Computed values

Formula & Space group & System & Theory & Remark & Result & experiment \\
\hline
Ruddlesden-Popper Sr$_3$Mo$_2$O$_7$ & I4/mmm, No. 139 & +1% biaxial strain in the (001) plane & DFT (PBE) & - & lattice constant a 4.036 Å; length of lattice vector c 20.48 Å; crystallographic density D$_x$ 5.642 g/cc; mean nearest-neighbor separation 2.147 Å; shortest center-to-vertex distance in the Sr coordination polyhedron 2.440 Å; d$_{max}$ from Sr to its first coordination shell 2.863 Å & unstrained Sr3Mo2O7 (I4/mmm): a = 3.967, c = 20.588 Å (powder, X-ray diffraction) \\
ordered Hf$_{0.5}$Zr$_{0.25}$Ti$_{0.25}$O$_2$ & I$\bar{4}$2m, No. 121 & - & DFT (PBE) & - & lattice constant a 5.045 Å; length of lattice vector c 10.51 Å; crystallographic density D$_x$ 7.745 g/cc; mean nearest-neighbor separation 1.983 Å; shortest center-to-vertex distance in the Ti coordination polyhedron 1.863 Å; d$_{max}$ from Ti to its first coordination shell 1.863 Å & - \\
Na$_2$NBr & P$\bar{6}$m2, No. 187 & - & DFT (r2SCAN) & - & lattice constant a 3.970 Å; length of lattice vector c 11.97 Å; crystallographic density D$_x$ 2.844 g/cc; mean nearest-neighbor separation 2.423 Å & - \\
MnFeCo$_2$ & Imm2, No. 44 & -2.4% biaxial strain in the (001) plane & DFT (PBEsol) & - & lattice constant a 2.724 Å; lattice parameter b 3.863 Å; length of lattice vector c 8.107 Å; crystallographic density D$_x$ 8.900 g/cc; mean nearest-neighbor separation 2.364 Å; shortest center-to-vertex distance in the Fe coordination polyhedron 2.364 Å & - \\
SnGe3Se4 & Cmmm & - & DFT (PBE) & - & lattice constant a 8.168 Å; lattice parameter b 11.53 Å; length of lattice vector c 4.072 Å; crystallographic density D$_x$ 5.650 g/cc; mean nearest-neighbor separation 2.849 Å & - \\
lithium vanadium diphosphate (LiVP$_2$O$_7$) & P2$_1$, No. 4 & - & PBE+U & - & lattice constant a 4.899 Å; lattice parameter b 8.303 Å; length of lattice vector c 7.044 Å; angle between the a and c axes of the conventional cell 108.3 ° & - \\
Ba3B2As4 & P212121 & at 8 GPa & DFT (PBEsol) & doubtful & lattice constant a 4.241 Å & - \\
CuSn4 & Ccce & - & DFT (PBE) & - & lattice constant a 6.409 Å; lattice parameter b 12.05 Å; length of lattice vector c 6.396 Å; crystallographic density D$_x$ 7.239 g/cc; mean nearest-neighbor separation 2.806 Å; shortest center-to-vertex distance in the Sn coordination polyhedron 2.806 Å & - \\
Cs$_2$Sc$_2$Co$_2$O$_7$ & C2/m, No. 12 & - & PBE+U & - & lattice constant a 10.80 Å; lattice parameter b 5.888 Å; length of lattice vector c 9.310 Å; angle between the a and c axes of the conventional cell 98.00 ° & - \\
TaWMo$_2$C$_4$ & P$\bar{6}$m2, No. 187 & -1.5% uniaxial strain along [1-100] & DFT (PBEsol) & - & lattice constant a 3.573 Å; length of lattice vector c 8.589 Å; crystallographic density D$_x$ 10.44 g/cc; mean nearest-neighbor separation 2.071 Å; shortest center-to-vertex distance in the Mo coordination polyhedron 2.069 Å; d$_{max}$ from Mo to its first coordination shell 2.167 Å & - \\
rutile CrO2 & P42/mnm & - & DFT (PBEsol) & - & lattice constant a 4.396 Å; length of lattice vector c 2.890 Å; crystallographic density D$_x$ 4.994 g/cc; mean nearest-neighbor separation 1.886 Å; shortest center-to-vertex distance in the O coordination polyhedron 1.886 Å; d$_{max}$ from O to its first coordination shell 1.893 Å & a = 4.41, c = 2.91 Å (tetragonal), density 4.9 g/cm³ \\
SrGd$_2$FeS$_5$ & I4/mcm, No. 140 & - & PBE+U & - & lattice constant a 7.693 Å; length of lattice vector c 13.30 Å & - \\